First-principles data

dimolybdenum nitride(11$\bar{2}$0) surface [R$\bar{3}$m], 5.8 Å slab | RPBE (remark: doubtful: it includes the strain energy of another functional's geometry) | surface energy σ 2.54 J/m²
AsF5 [I4/m] | PBE+D3(BJ) | V/N 13.7 Å³ per atom; vs experiment: AsF5 (P63/mmc): volume = 15.42 Å³/atom (diffraction)
FePtSi4 [R-3m], (11-20) surface, 3.8 Å film | PBE (remark: doubtful) | DOS within ~0.2 eV of E$_{F}$ 0.553 states/eV per atom
silica [Ima2], N on the O site (NO) (site 3 of 3), dopant: N, 4.17% | r2SCAN+D4 | M$_{tot}$ per cell 1 μ_B | largest local magnetic moment (spin contribution) 0.575 μ_B
Al1 As3 Ga1 In1 [Imm2], neutral Al-on-Ga antisite (AlGa), 30-atom cell, chemical potentials of the pure elements | PBEsol | energy of formation -0.26 eV
Cr1 Ge1 Te3 [R$\bar{3}$], free-standing 2D crystal, 1-layer-thick film | LDA | cleavage energy E$_{cl}$ 0.21 J/m²
Co1 Ge2 Ni1(010) surface [Pmc2$_{1}$], 11.9 Å slab | rev-vdW-DF2 (remark: doubtful: it includes the strain energy of another functional's geometry) | surface energy σ 2.02 J/m²
silicon(111) surface, H-passivated thin film, t = 15.7 Å | PBEsol | ionization energy 4.70 eV
Au3 Cu1 Sn4(100) surface [C2/m], 16.5 Å slab | PBE | work function Φ 4.51 eV
2H graphite (carbon), free-standing 2D crystal, 1-layer-thick film | HSE06 (remark: doubtful) | work function Φ 4.30 eV; vs experiment: C (graphene monolayer, P63/mmc): work function = 4.4 eV (monolayer, UPS)
Cd8 S1 Se1 Te6 [F$\bar{4}$3m] | PET-OMAD-S (machine-learned potential) | transverse sound velocity v$_{t}$ of the polycrystalline aggregate 1.485 km/s | Θ$_{D}$ (elastic) 156.6 K
sodium lanthanum oxide [I4$_{1}$/amd] | r2SCAN+rVV10 (remark: doubtful: it includes the strain energy of another functional's geometry) | formation energy from the elements -2.99 eV/atom
Au2 Pd1(001) surface [Cmcm], 8.2 Å slab | PBE (remark: doubtful) | DOS within ~0.2 eV of E$_{F}$ 0.415 states/eV per atom
Al2 N1 P1(100) surface [P$\bar{4}$m2], 8.9 Å slab | PBE | calculated bandgap 0.66 eV
ordered Cd$_{0.5}$Zn$_{0.5}$Te [P3m1], In on the Cd site (InCd) (site 3 of 3), sublattice concentration 1/9 | PBEsol | unit cell dimension a 4.444 Å | unit cell dimension c 22.01 Å | average distance from the impurity site to the 4 nearest atoms 2.882 Å | volumetric strain based on volume per atom 1.012 %
rock-salt RbCl [Fm-3m], (001) surface, 13.1 Å film | PBE | ionization energy 5.97 eV
LiNb2O5 [Pmmn], (010) surface, 6.1 Å film | PBEsol (remark: doubtful) | DOS within ~0.2 eV of E$_{F}$ 0.258 states/eV per atom
Co2Ni2Cu3Pd [Pmm2] | SevenNet-l3i5 (machine-learned potential) | formation energy from the elements 0.02 eV/atom
alpha-germanium selenide, neutral Se vacancy (VSe), calculated in a cell of 32 atoms | r2SCAN+rVV10 | mean outward relaxation of the nearest neighbours around the defect -0.451 Å | maximum displacement of a host atom from its unrelaxed position 0.504 Å
As1 In3 P2 [I$\bar{4}$m2] | PBE | K$_{0}$ 57 GPa
Zr2TiSiO8 [I-4m2], V substituting for Zr (site 1 of 2), 1 in 6 | PBE (remark: doubtful) | M$_{tot}$ per cell 0.998 μ_B
trigonal lithium niobate(11$\bar{2}$0) surface, 10.1 Å slab | MACE-MPA-0 (machine-learned potential) | surface energy σ 0.94 J/m²
Pb1 Tl1 [R$\bar{3}$m], Ga on the Tl site (GaTl), dopant: Ga, 25% | optB88-vdW | DOS within ~0.4 eV of E$_{F}$ 0.492 states/eV per atom
MgZn3O4 [Pm-3m], neutral Zn vacancy, 32-atom cell, from the pure elements | PBE | energy of formation 3.61 eV